Within PBE+D3, Ba₂CuSe₃ (P-6) is found to have a total density of states (TDOS) at EF of 1.488 states/eV per atom. TiMoS₄ (P-6m2) (at p = 4 GPa) was studied in DFT-LDA, where its total density of states (TDOS) at EF equals 0.303 states/eV per atom. Within DFT (PBE), WMoO4 (Cmmm) (+1.5% uniaxial strain along [010]) is found to have a total density of states (TDOS) at EF of 0.292 states/eV per atom, an E_strain of 4.503 meV per atom and an applied uniaxial stress (σ > 0 for tension) of 8.593 GPa. TiMoAl₆ (P4/mmm) was studied in r2SCAN meta-GGA, where its total density of states (TDOS) at EF equals 0.235 states/eV per atom. Within r2SCAN+rVV10, Sn₂ZrTe₃S₂Se (P3m1) is found to have a total density of states (TDOS) at EF of 0.209 states/eV per atom. Within DFT (PBEsol), nickel(II) sulfide (Fm-3m) (ε_biax = +0.5% in the (001) plane) is found to have a total density of states (TDOS) at EF of 0.653 states/eV per atom, an average electron speed at the Fermi level of 6.932 10⁵ m/s, an E_strain of 0.487 meV per atom and an average in-plane normal stress (+ tensile, − compressive) of 1.642 GPa. Within LAK, potassium metaantimonate (Pm-3m) (at p = 2 GPa) is found to have a total density of states (TDOS) at EF of 0.015 states/eV per atom. Fe₃NiN (Pm-3m) (uniaxial [110] strain of +0.75%) was studied in BLYP, where its total density of states (TDOS) at EF equals 0.910 states/eV per atom, its spin polarization around the Fermi energy equals -57.79 % and its maximum site-projected spin moment equals 2.304 μ_B. palladium monosilicide (F-43m) was studied in DFT (PBE), where its total density of states (TDOS) at EF equals 0.438 states/eV per atom and its average electron speed at the Fermi level equals 9.852 10⁵ m/s. Zr₃Sc (Pm-3m) was studied in vdW-DF-cx, where its total density of states (TDOS) at EF equals 1.628 states/eV per atom. In the lab, Ni (Fm-3m) shows an ordered moment of 0.6 μB (fcc, for Ni, 0 K, neutron diffraction). Within LDA (VWN), face-centered cubic nickel is found to have a total density of states (TDOS) at EF of 1.694 states/eV per atom, an average electron speed at the Fermi level of 2.895 10⁵ m/s, a spin polarization around the Fermi energy of -80.78 % and a maximum site-projected spin moment of 0.659 μ_B. Within AM05, Hf (Fm-3m) is found to have a total density of states (TDOS) at EF of 1.411 states/eV per atom and an average electron speed at the Fermi level of 4.821 10⁵ m/s. TiWAl (P-6m2) was studied in r2SCAN meta-GGA, where its total density of states (TDOS) at EF equals 0.398 states/eV per atom and its average electron speed at the Fermi level equals 5.317 10⁵ m/s. Within DFT (PBE), CrFeZnAl (P4mm) is found to have a total density of states (TDOS) at EF of 0.580 states/eV per atom, an average electron speed at the Fermi level of 2.386 10⁵ m/s, a spin polarization around the Fermi energy of -49.58 % and a maximum site-projected spin moment of 2.712 μ_B. zeta′-Ag₂Ga (at p = 6 GPa) was studied in PBE+D3(BJ) (remark: doubtful), where its total density of states (TDOS) at EF equals 0.320 states/eV per atom. Within DFT (PBE), CoPd₃Si₄ (Pm) (ε_biax = +2.4% in the (001) plane) is found to have a total density of states (TDOS) at EF of 0.270 states/eV per atom. WC-type molybdenum mononitride was studied in r2SCAN+rVV10, where its total density of states (TDOS) at EF equals 0.520 states/eV per atom and its average electron speed at the Fermi level equals 6.631 10⁵ m/s. In experiments on SrRuO3 (Pnma) at ambient pressure, the ordered moment is 1.4 μB (for Ru, neutron powder diffraction). SrRuO3 (Imma) (at 5 GPa) was studied in DFT (PBE) (remark: doubtful: the run may have ended in a false, metastable or unconverged electronic or spin state), where its total density of states (TDOS) at EF equals 1.058 states/eV per atom and its maximum site-projected spin moment equals 0.000 μ_B. Rb₂MoCl₆ (Fm-3m) was studied in WC, where its total density of states (TDOS) at EF equals 0.946 states/eV per atom, its spin polarization around the Fermi energy equals 100 % and its maximum site-projected spin moment equals 1.484 μ_B. Within DFT-LDA, RuWO₅ (Amm2) (ε_biax = -1.5% in the (100) plane) is found to have a total density of states (TDOS) at EF of 0.262 states/eV per atom. Within r2SCAN meta-GGA, CaGa2 (I41/amd) is found to have a total density of states (TDOS) at EF of 0.469 states/eV per atom. Mn3Co3AsP2 (P-62m) (+4.5% shear strain between [1-100] and [11-20]) was studied in DFT (PBE), where its total density of states (TDOS) at EF equals 0.479 states/eV per atom, its spin polarization around the Fermi energy equals -44.25 %, its maximum site-projected spin moment equals 2.893 μ_B, its E_strain equals 6.660 meV per atom and its shear stress τ equals 3.988 GPa. Within LAK, nickel monosilicide (Pmmn) is found to have a total density of states (TDOS) at EF of 0.251 states/eV per atom and an average electron speed at the Fermi level of 6.141 10⁵ m/s. TiZrGe (Cmcm) (ε_biax = +1.2% in the (001) plane) was studied in RPBE, where its total density of states (TDOS) at EF equals 1.339 states/eV per atom, its E_strain equals 3.919 meV per atom and its average in-plane normal stress (+ tensile, − compressive) equals 2.687 GPa. Within DFT (PBE), TiVSi₂ (Cmmm) (at p = 4 GPa) is found to have a total density of states (TDOS) at EF of 0.642 states/eV per atom. CrBr2 (P-3m1) was studied in DFT-LDA, where its total density of states (TDOS) at EF equals 1.420 states/eV per atom, its average electron speed at the Fermi level equals 1.474 10⁵ m/s, its spin polarization around the Fermi energy equals 100 % and its maximum site-projected spin moment equals 3.526 μ_B. molybdenum triselenide (Pm-3m) was studied in DFT (PBEsol), where its total density of states (TDOS) at EF equals 0.807 states/eV per atom and its average electron speed at the Fermi level equals 5.742 10⁵ m/s. Within PBE+D3(BJ), CdAuP₃ (C2/m) (-3% (010) biaxial strain, out-of-plane dimension fixed) is found to have a total density of states (TDOS) at EF of 0.226 states/eV per atom. Within r2SCAN meta-GGA, PdNi3Ge4 (Pm) (at 5 GPa) is found to have a total density of states (TDOS) at EF of 0.242 states/eV per atom. Within PBEsol+SOC, delta-niobium nitride (remark: doubtful) is found to have a total density of states (TDOS) at EF of 0.484 states/eV per atom and an average electron speed at the Fermi level of 8.317 10⁵ m/s. BaPb (Cmcm) was studied in AM05, where its total density of states (TDOS) at EF equals 0.353 states/eV per atom and its average electron speed at the Fermi level equals 4.470 10⁵ m/s. WCu (Cmme) was studied in DFT-LDA, where its total density of states (TDOS) at EF equals 0.536 states/eV per atom and its average electron speed at the Fermi level equals 5.869 10⁵ m/s.